At the DFT (r2SCAN) level, LiAcCrH6 (P-6m2) shows a formation energy of -0.41 eV per atom.

According to DFT (r2SCAN), CrMn2FeN (P4/mmm) has a unscreened plasma energy of free electrons of 3.57 eV, a least unscreened plasma energy over polarisations of 3.31 eV, a lowest plasmon of 12.36 eV, a sunlight absorbed by an opaque piece of 48 %, a daylight through a 10 nm film of 27 % and a width of hyperbolic range of 0.00 eV.

According to r2SCAN+rVV10, SrGaBi2 (P4/nmm) has a states at the Fermi level per eV per atom of its element (Sr 4d) of 0.18, a states at the Fermi level per eV per atom of its element (Ga 4s) of 0.13, a states at the Fermi level per eV per atom of its element (Ga 4p) of 0.23, a states at the Fermi level per eV per atom of its element (Bi 6s) of 0.034 and a states at the Fermi level per eV per atom of its element (Bi 6p) of 0.29.

In experiments on AgIn5S8 (alloy, Fd-3m), the band gap is 1.84 eV (ellipsometry). According to r2SCAN + spin-orbit coupling, spinel AgIn5S8 has a r2SCAN gap with the coupling of 0.44 eV.